EAM (force field) predicts that Ta2Mo in Fmmm has a bulk modulus of 216 GPa.
EAM (force field) gives Al3Cu in Pm-3m a bulk modulus of 184 GPa.
SevenNet-l3i5+D3(BJ) (machine-learned potential) gives In$_{3}$Al$_{2}$P$_{2}$As$_{3}$ in R3m a bulk modulus of 63 GPa.
PET-OMat-S+D3(BJ) (machine-learned potential) predicts that In$_{3}$Al$_{3}$Sb$_{2}$PAs$_{3}$ in P31m has a bulk modulus of 58 GPa.
PET-OMat-S (machine-learned potential) gives NiSeS in P2$_{1}$/c a bulk modulus of 87 GPa.
PET-MAD-S 1.6 (machine-learned potential) gives NaLiSi$_{4}$N$_{6}$ in Cm a bulk modulus of 174 GPa.
PET-OMAD-S (machine-learned potential) predicts that Si5Ge3Sn2 in R3m has a bulk modulus of 67 GPa.
MACE-MPA-0 (machine-learned potential) gives VSiC$_{2}$ in P3m1 a bulk modulus of 181 GPa.
DFT (r2SCAN) predicts that AgInTe$_{2}$ in P$\bar{4}$m2 has a bulk modulus of 42 GPa. Experiment gives AgInTe2 (I-42d) a bulk modulus of 34.01 GPa (powder).
DFT (PBEsol) gives CuGaPCl in I212121 a bulk modulus of 49 GPa.
PET-OMAD-S (machine-learned potential) gives WSiC$_{2}$ in P3m1 a bulk modulus of 226 GPa.
PET-OMat-S (machine-learned potential) predicts that Ga$_{3}$Al$_{2}$P$_{3}$As$_{2}$ in Cm has a bulk modulus of 71 GPa.
bond-order (force field) predicts that Cd5SeTe4 in R3m has a bulk modulus of 39 GPa.
DFT (r2SCAN) predicts that beta-Ge$_{3}$N$_{4}$ has a bulk modulus of 199 GPa. Experiment gives it a bulk modulus of 218 GPa (β).
DFT (LDA) predicts that InAlS3 in R32 has a bulk modulus of 96 GPa.
PET-OMat-S (machine-learned potential) gives In$_{2}$PAs in I$\bar{4}$2d a bulk modulus of 53 GPa.
PET-MAD-S 1.6 (machine-learned potential) predicts that TaNbWC$_{3}$ in I4mm has a bulk modulus of 277 GPa.
DFT (PBE) gives MgZnGe2O6 in R3 a bulk modulus of 162 GPa.
PBE+D3(BJ) predicts that HfSnS$_{2}$Se$_{2}$ in P2/m has a bulk modulus of 35 GPa.
DFT (PBE) gives Be$_{3}$ZnO$_{4}$ in Amm2 a bulk modulus of 167 GPa.
DFT (PBEsol) gives K2TlBi3S6 in C2/m (remark: doubtful: it relaxed to a cell whose proportions differ from the given one's by over 8%) a bulk modulus of 44 GPa.
DFT (r2SCAN) predicts that zincblende GaSb has a bulk modulus of 50 GPa. As measured, GaSb (F-43m) has a bulk modulus of 56 GPa (zincblende).
DFT (PBEsol) predicts that AgInSn in P3m1 has a bulk modulus of 61 GPa.
PET-OMat-S (machine-learned potential) predicts that beta-Sn$_{3}$N$_{4}$ has a bulk modulus of 110 GPa. Experimentally, Sn3N4 (γ, spinel, Fd-3m) has a bulk modulus of 149 GPa (equation of state).